phenakite-type dilithium tetrafluoroberyllate; r2SCAN meta-GGA; average volume per atom 11 Å3/atom; vs lab value: volume 10.82 Å³/atom (diffraction)
hcp elemental cadmium; LAK; average volume per atom 25 Å3/atom; vs lab value: volume 21.59 Å³/atom (diffraction)
La2Zr2O7 (Fd-3m); DFT (PBE); average volume per atom 15 Å3/atom; vs lab value: volume 14.26 Å³/atom (diffraction)
RbSb (P212121); r2SCAN meta-GGA; average volume per atom 44 Å3/atom; vs lab value: volume 42.17 Å³/atom (diffraction)
CsDyZnTe3 (Cmcm); optB88-vdW; average volume per atom 36 Å3/atom; vs lab value: volume 35.46 Å³/atom (153 K, diffraction)
thorium oxide telluride (ThOTe) (P4/nmm); BEEF-vdW (remark: it relaxed far from the starting structure); average volume per atom 25 Å3/atom; vs lab value: volume 21.27 Å³/atom (100 K, diffraction)
TiS3 (P21/m); r2SCAN+D4; average volume per atom 19 Å3/atom; vs lab value: volume 18.12 Å³/atom (293 K, diffraction)
CuInTe2 (I-42d); HSE06 hybrid DFT; average volume per atom 31 Å3/atom; vs lab value: volume 29.33 Å³/atom (diffraction)
dipotassium monosulfide (K2S) (Fm-3m); r2SCAN meta-GGA; average volume per atom 34 Å3/atom; vs lab value: volume 33.65 Å³/atom (diffraction)
BaLa2In2Se7 (Pbam); HSE06+D3; average volume per atom 26 Å3/atom
Heusler Ni2NbGa; MACE-MPA-0 (a learned potential that was trained on PBE), at its own relaxed structure and not DFT's; average volume per atom 13 Å3/atom
wolfram (W); r2SCAN meta-GGA; average volume per atom 16 Å3/atom; vs lab value: volume 15.85 Å³/atom (diffraction)
caesium tin iodide (CsSnI3) (Pnma); AM05 (remark: it relaxed far from the starting structure); average volume per atom 47 Å3/atom; vs lab value: volume 43.59 Å³/atom (300 K, diffraction)
β-PbO2 (P42/mnm); HSEsol; average volume per atom 14 Å3/atom; vs lab value: volume 13.88 Å³/atom (diffraction)
orthorhombic zinc monoantimonide; OFR2; average volume per atom 24 Å3/atom; vs lab value: volume 24.41 Å³/atom (diffraction)
pseudowollastonite-type strontium metasilicate; DFT (PBEsol); average volume per atom 15 Å3/atom; vs lab value: volume 14.87 Å³/atom (293 K, diffraction)
rhombohedral cesium triiodogermanate; DFT-LDA; average volume per atom 38 Å3/atom; vs lab value: volume 42.79 Å³/atom (293 K, diffraction)
rock-salt lanthanum monophosphide; r2SCAN+rVV10; average volume per atom 28 Å3/atom; vs lab value: volume 27.34 Å³/atom (diffraction)
LuCo3 (R-3m); optB86b-vdW; average volume per atom 14 Å3/atom
Magnéli phase V5O9 (P-1); rev-vdW-DF2; average volume per atom 10 Å3/atom; vs lab value: volume 10.09 Å³/atom (diffraction)
zirconium tin carbide MAX phase; HSE06 hybrid DFT; average volume per atom 18 Å3/atom
dimorphite (tetraarsenic trisulfide); DFT-LDA; average volume per atom 23 Å3/atom; vs lab value: volume 26.28 Å³/atom (diffraction)
δ-caesium lead triiodide; PBE0; average volume per atom 47 Å3/atom; vs lab value: volume 47.46 Å³/atom (295 K, diffraction)
hafnium tin carbide MAX phase (P63/mmc); DFT (PBE); average volume per atom 18 Å3/atom